At the HISS level, ordered Pd<sub>2</sub>Si<sub>0.75</sub>Ge<sub>0.25</sub> [I4mm, No. 107] shows a density of states within about 0.4 eV of the Fermi energy of 0.115 states/eV per atom and a ΔE<sub>mix</sub> vs. P4/nmm Pd<sub>2</sub>Si and P4/nmm Pd<sub>2</sub>Ge of 3.237 meV per atom.
At the PET-MAD-S 1.6 (machine-learned potential) level, CaInPt<sub>2</sub>Ti [I-4m2, No. 119] shows a K<sub>0</sub> of 102 GPa.
At the MACE-MPA-0 (machine-learned potential) level, TaNbFe [Imma] shows a volume per atom of 16 Å^3/atom.
According to GGA-PBEsol, Mg<sub>6</sub>O<sub>8</sub>Sn [Fm-3m, No. 225] has a volume per atom of 10 Å^3/atom.
According to HSE06, Ir<sub>2</sub>Mg<sub>3</sub>Si<sub>2</sub>Zn [P3m1, No. 156] has a volume per atom of 16 Å^3/atom.
According to r²SCAN+SOC, Rh<sub>2</sub>Zn<sub>7</sub> [P-31m, No. 162] has a volume per atom of 14 Å^3/atom.
At the r²SCAN+rVV10 level, ordered Mo<sub>0.5</sub>W<sub>0.5</sub>O<sub>3</sub> [P4/n, No. 85] shows a volume per atom of 13 Å^3/atom.
According to PET-OMAD-S (machine-learned potential), InB4Sb5 [Imm2] has an E<sub>form</sub> of 0.4 eV/atom.
At the LDA+U level, SeZn (+2.25% uniaxial strain along [110], other dimensions held) (remark: without LO-TO splitting) shows an ω<sub>max</sub>(Γ) of 214 cm⁻¹. As measured, unstrained SeZn (zincblende, F-43m) has a highest zone-centre phonon of 207 cm⁻¹ (Raman scattering).
According to GGA-PBEsol, Ga<sub>3</sub>GeIr<sub>4</sub> [P4/mmm, No. 123] has a lowest q = 0 optical phonon frequency ν<sub>opt</sub> (minus sign if imaginary) of 44.63 cm⁻¹, a phonon contribution to the basal-plane electrical resistivity at room temperature of 13.48 μΩ-cm, a phonon-limited electrical resistivity ρ<sub>c</sub> at room temperature of 11.71 μΩ-cm, a dimensionless electron–phonon coupling λ<sub>el</sub>-ph of 0.692 and an electron MFP at room temperature of 11.41 nm.
At the HSE03 level, AlInMn [Imma, No. 74] (remark: not the ground state) shows a density of states within about 0.4 eV of the Fermi energy of 0.410 states/eV per atom, an electron spin polarization in an energy window around E<sub>F</sub> of -13.62 %, a Voigt–Reuss–Hill shear modulus of 34.54 GPa, a VRH-averaged elastic modulus E of 84.30 GPa, a maximum zone-centre vibrational frequency of the computational cell of 281.5 cm⁻¹ and a largest on-site spin moment of 3.955 μB.
According to PET-OMat-S (machine-learned potential), Fe<sub>5</sub>MnP [P4/mmm, No. 123] (remark: without LO-TO splitting) has an ω<sub>max</sub>(Γ) of 395 cm⁻¹.
At the rMGGAC level, O<sub>2</sub>Pd [P6<sub>3</sub>mc, No. 186] shows an electron band mass of 0.78 m_0.
At the HSE06 level, SiGe [P3m1] (at 3 GPa) shows a volume per atom of 21 Å^3/atom.
At the MS-B86bl level, In4As3Sb [R3m] shows a volume per atom of 31 Å^3/atom.
At the GGA-PBEsol level, CrF<sub>6</sub>Ta [Fm-3m, No. 225] shows a largest on-site spin moment of 3.707 μB.